1. WZ indium phosphide, copper at the indium position, 1 out of 24: HSE06 calculated widest gap near the Fermi level 1.262 eV, calculated gap between filled and empty levels 0.000 eV; vs observed: InP (P63mc): band gap 1.42 eV (nanostructure, 300 K, photoluminescence)
2. Ag12CuIn3 (No. 123), neutral vacant silver site (site 2 of 5), 32-atom simulation cell, with respect to the elemental phases: PET-OMat-S (machine-learned potential) formation energy 0.47 eV
3. TiRh3 (Pm-3m), (111) surface, 8.8 Å film: r²SCAN+SOC work function 4.70 eV
4. BaRu2Ge2 (No. 70), (010) face, slab thickness = 15.7 Å: GAM (remark: doubtful: it includes the strain energy of another functional's geometry) surface energy 1.21 J/m²
5. Nb2RuPd5 (No. 55), neutral ruthenium-on-niobium antisite, periodic cell with 32 atoms: r²SCAN-L density of states within about 0.4 eV of the Fermi level 0.684 states/eV per atom
6. Pt2AuAg3 (P-3m1), (0001) surface, 7.1 Å film: PBEsol (remark: doubtful) work function 5.04 eV
7. SnGe5Se3Te2S (No. 8): HSE06 calculated band gap 0.44 eV
8. CsAsF4 (cesium tetrafluoroarsenate(III)) (No. 5): r2SCAN median energy of the optical transitions 12.53 eV
9. ScGeSb3Te7 (P3m1), Br substituting for Te (site 6 of 7), 1 in 28: rVV10 substitution energy -0.53 eV
10. Cd2Hg2SSe3 (No. 6), bromine at the sulfur position, 1 out of 4: PET-OMAD-S (machine-learned potential) substitution energy -0.24 eV
11. BaSrO2 (No. 65): r2SCAN (remark: doubtful: two programs disagree under PBEsol) volume 25.0 Å³ per atom
12. Au7Cu2 (P-62m), (10-10) surface, 6.7 Å film: r2SCAN mean distance to the nearest neighbour 2.666 Å, distance between the film's outermost nuclei 4.864 Å, shortest distance between two atoms 2.600 Å